the sodium bismuth titanium oxide NaBiTi2O6 (C2/c) was studied in HISS, where its calculated minimum direct energy gap equals 5.348 eV, its Voigt–Reuss–Hill shear modulus equals 21.59 GPa, its VRH-averaged elastic modulus E equals 55.45 GPa, its VRH Poisson's ratio equals 0.284, its polycrystalline P-wave velocity equals 3.998 km/s and its shear sound speed (polycrystalline) equals 2.195 km/s. Experimentally, Na0.5Bi0.5TiO3 (alloy, R3c) has an optical gap of 3.03 eV (ceramic, direct-gap Tauc extrapolation, UV-visible Tauc plot). Within PBEsol, the potassium silver titanium sulfide K2Ag2TiS4 (C2) is found to have a density of states N(E) averaged over approximately EF ± 0.4 eV of 0.215 states/eV per atom, a spin polarisation near the Fermi level of 19.34 %, a maximum local spin moment of 0.203 μ_B and an E − E(C222 order, 100% unlike pairs) of 118.2 meV/atom. Within BEEF-vdW, Ge6Se5Te (C2/m) (uniaxial strain ∥ [010]: -1%) is found to have an E_strained − E_unstrained of 0.576 meV/atom and a longitudinal stress in uniaxial tension (+) or compression (−) of -0.710 GPa. Within r2SCAN, BaSr2AlO4F (I4/mcm) is found to have a hole conductivity effective mass (directional harmonic mean) of 1.925 m0. NbCo2Ir (Fm-3m) was studied in r2SCAN, where its theoretical density equals 12.25 g/cm^3, its ⟨dNN⟩ equals 2.608 angstrom, its a-axis lattice constant equals 6.024 angstrom and its mean bond length between the Ir site and its 8 nearest neighbours equals 2.608 angstrom. Within r2SCAN, Cu2STe (I-42d) is found to have a density of states N(E) averaged over approximately EF ± 0.2 eV of 0.678 states/eV per atom, a Voigt–Reuss–Hill shear modulus of 11.34 GPa, a VRH-averaged elastic modulus E of 32.40 GPa, an elastic stiffness constant C11 of 82.19 GPa, an elastic stiffness constant C12 of 72.13 GPa and an elastic stiffness constant C13 of 72.13 GPa. Cs2Cu2Cd2Se3S (Cm) (uniaxial strain ∥ [100]: +2.25%) was studied in HSE06, where its calculated energy gap equals 2.82 eV. YPtSiGe (Cmcm) was studied in MACE-MPA-0 (machine-learned potential), where its mean atomic volume equals 19.2 Å³ per atom. Within PET-OMat-S+D3(BJ) (machine-learned potential), inverse perovskite LiSrH3 is found to have a mean atomic volume of 10.4 Å³ per atom. MgCu2SnTe4 (I-42m) was studied in WC, where its ΔHf equals -0.16 eV per atom. CuAu-ordered CuInS2 (P-4m2) (-1.6% biaxial strain in the (001) plane) was studied in PBEsol, where its mean atomic volume equals 20.6 Å³ per atom. In experiments on unstrained CuInS2 (I-42d), the volume is 21.22 Å³/atom (diffraction). MgHg3S2Se2 (R3m) was studied in PBEsol, where its mean atomic volume equals 21.1 Å³ per atom.